CuRb₃O₃ (P2₁/c)
functional: r2SCAN+U
density: 4.55 g/cm³
energy above competing phases: 18 meV/atom

Ga₃Be₂Co₆Ti (Immm)
functional: r2SCAN
density: 7.98 g/cm³
energy above competing phases: 35 meV/atom
cohesive energy: 4.35 eV/atom
states at Fermi level: 0.27 per eV per atom

orthorhombic antiperovskite Ba₃SiO, temperature: 600, bands: hse06, carriers: electrons, doping: 19
functional: perturbation theory (r2SCAN)
electronic permittivity, as AMSET was given it: 13.8

AlTiHfN (P6₃mc), spin-orbit: if heavy
functional: the Boltzmann equation for a metal (r2SCAN, scaled by Ziman's formula, with PBEsol's spin-orbit correction)
phonon-limited resistivity at 77 K by Ziman's formula in r2SCAN, with any correction for spin-orbit coupling: 1.91 μΩ cm

cobalt monotelluride (P6₃/mmc)
functional: r2SCAN
largest atomic moment: 1.53 μB
magnetisation: 0.00 T
size of the spin polarisation at Fermi level: 0.00 %
lead of parallel spins over the best other order: -10 meV per magnetic atom

Zr2CN (P63/mmc)
functional: r2SCAN
formation energy: -1.35 eV per atom

ZrSrTe₂ (P6₃/mmc)
functional: r2SCAN+rVV10
formation energy: -1.32 eV per atom

Co5Ge2B (I4/mcm), (211) surface
functional: r2SCAN
work function: 4.54 eV

Bi₅Pb₄Pd₂ (I4/mmm)
functional: optB86b-vdW
formation energy: -0.10 eV per atom

GaZn₂AgSe₄ (I4̄)
functional: DD-RSH-CAM with spin-orbit coupling
calculated excess of the least direct gap over the band gap by DD-RSH-CAM: 0.00 eV

Nb3GaC (Cmcm)
functional: r2SCAN
magnetic moment: 0.00 μB per atom

(010)-oriented Cr₅C₄N surface (Amm2), spin polarisation off
functional: r2SCAN
surface energy: 3.67 J/m²

MoInO₃ (R3c), temperature: 300
functional: r2SCAN+U
share of the heat-carrying phonons' scattering that is by four-phonon collisions at 300 K by the Boltzmann equation in r2SCAN+U: 4.0 %
free path beyond which half of the heat is carried at 300 K by the Boltzmann equation in r2SCAN+U: 134.1 nm

KNbS2 (P21/m)
functional: r2SCAN+rVV10
bulk modulus: 72 GPa

InPt₂Hf₂Sb (I4̄2d)
functional: r2SCAN+rVV10
calculated least direct gap: 1.02 eV

yttrium tritelluride (Cmcm)
functional: r2SCAN
lowest plasma frequency of any direction: 0.43 eV
highest plasma frequency of any direction: 7.31 eV
plasma frequency along a: 7.11 eV
plasma frequency along b: 0.43 eV
plasma frequency along c: 7.31 eV
root-mean-square Fermi velocity: 14.58 10⁵ m/s

Ag2ZnSiTe4 (I-4), (101) surface
functional: r2SCAN
surface energy: 0.28 J/m²

PbNb₆TaZr₂ (P4/mmm)
functional: PBEsol
bulk modulus: 137 GPa

Be₄Co₃B₂ (P6̄2m), spin-orbit: if heavy
functional: linear response in r2SCAN
electron-phonon coupling λ: 0.29

ZrOS (P213)
functional: G0W0 from r2SCAN
complexity factor of the electrons by G0W0: 4.5
electron mass by G0W0, in the lightest direction: 1.18 mₑ
electron mass by G0W0, in the heaviest direction: 1.18 mₑ
assured complexity factor of the electrons by G0W0: 4.5
assured density-of-states mass of the electrons by G0W0: 3.19 mₑ

Ca4AgO5 (I4/m)
functional: r2SCAN
remark: the magnetic order is undecided
largest atomic moment: 0.05 μB
magnetisation: 0.02 T
size of the spin polarisation at Fermi level: 60 %
lead of parallel spins over the best other order: 2 meV per magnetic atom

chalcopyrite NaPN2 (I-42d), (101) surface
functional: r2SCAN
remark: may be polar
surface energy: 1.99 J/m²

Nb₂SiTe₄ (P2₁/c), temperature: 600, bands: hse06, carriers: electrons, doping: 19
functional: perturbation theory (r2SCAN)
electronic permittivity, as AMSET was given it: 16.3

Cu₂BaO₄ (C2/m), temperature: 300
functional: Boltzmann equation in r2SCAN+U
mean lattice thermal conductivity at 300 K by the Boltzmann equation in r2SCAN+U: 9.95 W/(m K)
lattice thermal conductivity in r2SCAN+U at 300 K in the worst direction: 2.04 W/(m K)
ratio of the lattice thermal conductivity in r2SCAN+U at 300 K in the best direction to that in the worst: 12.1
mean width of the phonons, as a share of their frequency, in r2SCAN+U at 300 K: 2.1 %
share of the lattice thermal conductivity that is tunnelling between modes at 300 K by the Boltzmann equation in r2SCAN+U: 4.58 %

PtTiO4 (Cmmm), (130) surface
functional: r2SCAN
remark: may be polar
surface energy: 1.49 J/m²

Cu₂RbPSe₄ (P3₁21)
functional: r2SCAN
bulk modulus: 42 GPa

tantalum dioxide bromide (P6/mmm)
functional: r2SCAN
formation energy: -2.46 eV per atom

PbMnGeO5 (Pbam)
functional: r2SCAN+U
shear modulus: 70 GPa
Young's modulus: 182 GPa

Zr₂ScMgN₄ (I4̄m2)
functional: r2SCAN
lowest plasma frequency of any direction: 4.06 eV
highest plasma frequency of any direction: 5.02 eV
plasma frequency along a: 5.02 eV
plasma frequency along b: 5.02 eV
plasma frequency along c: 4.06 eV
root-mean-square Fermi velocity: 7.81 10⁵ m/s

Sn₂TiO₄ (P4₂/mbc)
functional: HSE06
calculated least direct gap: 1.99 eV
calculated band gap with spin-orbit coupling: 1.95 eV
measured: band gap = 1.5 eV (powder, surface photovoltage spectroscopy)

LiVO3 (C2/c), (110) surface
functional: r2SCAN
ionization energy: 7.85 eV

GdAlO3 perovskite (Pnma)
functional: r2SCAN
free path beyond which half of the heat is carried at 300 K by the Boltzmann equation in r2SCAN: 82.9 nm
share of the heat-carrying phonons' scattering that is by four-phonon collisions at 300 K by the Boltzmann equation in r2SCAN: 4.7 %